Within PET-OMat-S (machine-learned potential), Fe₅PtPdNi₃ (Amm2) is found to have an average volume per atom of 12.3 Å³ per atom.
Within HSE06, the (001) surface plane of TaPt₂ (Pnma) (thickness t = 17.0 Å) is found to have a calculated bandgap of 0.00 eV.
Within r2SCAN+SOC, the (101) surface plane of Au₄Cu (I4/mmm) (thickness t = 11.3 Å) is found to have an electronic density of states near the Fermi level (within about 0.2 eV) of 0.297 states/eV per atom.
HfNi₄Al₃ (P4/mmm) was studied in HISS, where its electronic density of states near the Fermi level (within about 0.4 eV) equals 0.337 states/eV per atom.
The (101̄0) surface plane of SrNiSi₂ (R3̄m) (thickness t = 5.6 Å) was studied in MACE-MPA-0 (machine-learned potential), where its surface formation energy equals 1.17 J m-2.
Within PET-OMat-S (machine-learned potential), La4HfAs5 (I4) is found to have an enthalpy of formation of -1.40 eV atom⁻¹.
Within GAM, Ca₅Ag (P4/mmm) is found to have an electronic density of states near the Fermi level (within about 0.2 eV) of 1.143 states/eV per atom.
A molybdenum-for-bismuth substitution (Mo_Bi) (site 2 of 2) in bismuth tantalate (BiTaO₄) (P1̄) (sublattice concentration 1/4) was studied in r²SCAN, where its calculated widest band gap in the vicinity of the Fermi level equals 1.518 eV and its calculated E_gap (HOMO-LUMO) equals 1.267 eV. Experimentally, undoped BiTaO4 (P-1) has a band gap of 3.06 eV (powder, UV-vis diffuse reflectance).